First-principles data

- GaAl4B3N8 in Cm: GW (G₀W₀@r²SCAN) calculated largest E_g near the Fermi energy 5.661 eV, calculated energy gap between occupied and unoccupied states 5.661 eV
- RhSbO4 in P2_1/c: HSE06 calculated largest E_g near the Fermi energy 2.467 eV, calculated energy gap between occupied and unoccupied states 2.467 eV
- hexagonal Ga2S3 in P61, C substituting for S (site 3 of 3), 1 in 18: HSE06 calculated largest E_g near the Fermi energy 2.631 eV, calculated energy gap between occupied and unoccupied states 2.631 eV, net spin magnetic moment per cell 2 μ_B, largest local magnetic moment (spin contribution) 1.098 μ_B; vs measured: undoped Ga2S3 (monoclinic, Cc): band gap 3.05 eV (single crystal, 300 K, thermoreflectance)
- Cs2PbTe2 (cesium lead telluride) in C2/c, In substitutional on Pb, 1 in 6: HSE06 calculated largest E_g near the Fermi energy 0.826 eV, calculated energy gap between occupied and unoccupied states 0.579 eV, net spin magnetic moment per cell 1 μ_B, largest local magnetic moment (spin contribution) 0.212 μ_B
- Cs5Nb2S4Br9 in Immm, neutral Nb antisite on the Br site (site 1 of 3), 40-atom cell: DD-r²SCANH calculated largest E_g near the Fermi energy 2.289 eV, calculated energy gap between occupied and unoccupied states 2.289 eV, net spin magnetic moment per cell 6 μ_B, largest local magnetic moment (spin contribution) 4.630 μ_B
- Cs-Rb-Cd-Pb compound Cs3RbCd2Pb2 in Pm, neutral Pb antisite on the Cd site, 32-atom cell: r²SCAN+rVV10 calculated largest E_g near the Fermi energy 0.340 eV, calculated energy gap between occupied and unoccupied states 0.340 eV
- Ca2GeO4 in Fddd, Sb substitutional on Ge, 1 in 6: PBEsol calculated largest E_g near the Fermi energy 2.440 eV, calculated energy gap between occupied and unoccupied states 0.035 eV
- Pt3TeS5, neutral missing S atom (site 5 of 5) in a sheet, 27-atom cell: PBEsol calculated largest E_g near the Fermi energy 0.419 eV, calculated energy gap between occupied and unoccupied states 0.419 eV
- rock-salt SrO in Fm-3m, Ti substitutional on Sr, 1 in 16: HSE06 calculated largest E_g near the Fermi energy 3.641 eV, calculated energy gap between occupied and unoccupied states 0.000 eV, net spin magnetic moment per cell 2 μ_B, largest local magnetic moment (spin contribution) 1.389 μ_B; vs measured: undoped SrO (Fm-3m): band gap 5.7 eV
- beta′-MoO3, Zn substitutional on Mo (site 2 of 2), 1 in 8: DD-RSH-CAM calculated largest E_g near the Fermi energy 2.993 eV, calculated energy gap between occupied and unoccupied states 2.993 eV, net spin magnetic moment per cell 4 μ_B, largest local magnetic moment (spin contribution) 1.765 μ_B; vs measured: undoped MoO3 (Pnma): band gap 2.9 eV
- Na2Ge3P3 in P-1: revPBE0+SOC calculated largest E_g near the Fermi energy 2.487 eV, calculated energy gap between occupied and unoccupied states 2.487 eV
- chalcopyrite ZnGeP2 in I-42d, Pb substituting for Ge, 25% Pb: HSE06 calculated largest E_g near the Fermi energy 1.426 eV, calculated energy gap between occupied and unoccupied states 1.426 eV; vs measured: undoped ZnGeP2 (chalcopyrite, I-42d): band gap 2.2 eV (0 K, direct)
- lime (CaO), Re substitutional on Ca, 1 in 16: LDA (remark: doubtful: the run may have ended in a false, metastable or unconverged electronic or spin state) calculated largest E_g near the Fermi energy 2.126 eV, calculated energy gap between occupied and unoccupied states 0.000 eV; vs measured: undoped CaO (rocksalt, Fm-3m): band gap 6.9 eV
- HfTiSnS6 (hafnium titanium tin sulfide) in R3, Bi substitutional on Hf, 1 in 4: LDA calculated largest E_g near the Fermi energy 0.248 eV, calculated energy gap between occupied and unoccupied states 0.000 eV
- Cs2SeF4Cl2 in I4/m, S substituting for Cl, 1 in 8: HSE06 calculated largest E_g near the Fermi energy 2.105 eV, calculated energy gap between occupied and unoccupied states 1.622 eV, net spin magnetic moment per cell 1 μ_B, largest local magnetic moment (spin contribution) 0.291 μ_B
- Hg3AsS4Br in P6_3mc, Tl substitutional on Hg, 1 in 12: vdW-DF-C09 calculated largest E_g near the Fermi energy 0.583 eV, calculated energy gap between occupied and unoccupied states 0.000 eV; vs measured: Hg3AsS4Br (P63mc): optical gap 2.43 eV (taken as an indirect gap, at room temperature, from a Tauc plot of absorption, on a single crystal)
- Fr2RbScF6 in Fm-3m, Ti substituting for Sc, 1 in 4: DD-r²SCANH (remark: doubtful) calculated largest E_g near the Fermi energy 6.454 eV
- YSc4InN6 (yttrium scandium indium nitride) in P-3m1, neutral missing N atom (next to 6 Sc), 36-atom cell: HSE06 calculated largest E_g near the Fermi energy 0.714 eV, calculated energy gap between occupied and unoccupied states 0.000 eV
- Li2UMo2O10 (lithium uranium molybdenum oxide) in P-1: PBEsol calculated largest E_g near the Fermi energy 2.538 eV, calculated energy gap between occupied and unoccupied states 2.538 eV
- InGa5P4As2 in C222, Sn substitutional on Ga (site 1 of 3), 1 in 10: LDA calculated largest E_g near the Fermi energy 0.480 eV, calculated energy gap between occupied and unoccupied states 0.000 eV
- Cd3Zn5S2Te6 in Cm: evGW@r²SCAN calculated largest E_g near the Fermi energy 1.422 eV, calculated energy gap between occupied and unoccupied states 1.422 eV
- Cs2BeO2 (cesium beryllium oxide) in C2/m, neutral missing O atom (next to 2 Be), 30-atom cell: DD-r²SCANH calculated largest E_g near the Fermi energy 2.792 eV, calculated energy gap between occupied and unoccupied states 2.656 eV
- K2PuCl6 (potassium plutonium chloride) in C2/m, F substitutional on Cl (2-fold site), 1 in 24: PBEsol calculated largest E_g near the Fermi energy 0.289 eV, calculated energy gap between occupied and unoccupied states 0.289 eV
- CaIrO3-type NaZnF3, neutral missing F atom (site 2 of 2), 30-atom cell: r²SCAN+rVV10 calculated largest E_g near the Fermi energy 2.945 eV, calculated energy gap between occupied and unoccupied states 0.472 eV
- Cs2Hg3I8 in P1, Sr substituting for Cs, 1 in 4: N12 calculated largest E_g near the Fermi energy 1.300 eV, calculated energy gap between occupied and unoccupied states 0.000 eV
- Sr2VPO7 in Cm, La substitutional on Sr, 1 in 6: DD-r²SCANH (remark: doubtful) calculated largest E_g near the Fermi energy 3.032 eV
- wurtzite InN, Na substitutional on In, 1 in 24: r²SCANh calculated largest E_g near the Fermi energy 0.423 eV, calculated energy gap between occupied and unoccupied states 0.423 eV, net spin magnetic moment per cell 2 μ_B, largest local magnetic moment (spin contribution) 0.504 μ_B; vs measured: undoped InN (P63mc): band gap 0.7 eV (300 K, direct)
- Al2B2P3Sb in R3m: B1WC calculated largest E_g near the Fermi energy 1.326 eV, calculated energy gap between occupied and unoccupied states 1.326 eV
- Zr2TiSiO8 in Cmm2, Hf substitutional on Zr (site 1 of 2), 1 in 8: HSE06 calculated largest E_g near the Fermi energy 3.874 eV, calculated energy gap between occupied and unoccupied states 3.874 eV
- WMoVSe6 (tungsten molybdenum vanadium selenide), neutral missing Se atom (next to 1 V and 2 W) in a sheet, 27-atom cell: HSE06 calculated largest E_g near the Fermi energy 0.881 eV, calculated energy gap between occupied and unoccupied states 0.881 eV, net spin magnetic moment per cell 3 μ_B, largest local magnetic moment (spin contribution) 1.688 μ_B
- Rb2NaMnO4 (rubidium sodium manganese oxide) in P2_1/m, Re substitutional on Mn, 1 in 4: HSE06 calculated largest E_g near the Fermi energy 2.362 eV, calculated energy gap between occupied and unoccupied states 2.362 eV, net spin magnetic moment per cell 6 μ_B, largest local magnetic moment (spin contribution) 1.641 μ_B
- MgIn2GeO6 in R3: HSE06 calculated largest E_g near the Fermi energy 3.759 eV, calculated energy gap between occupied and unoccupied states 3.759 eV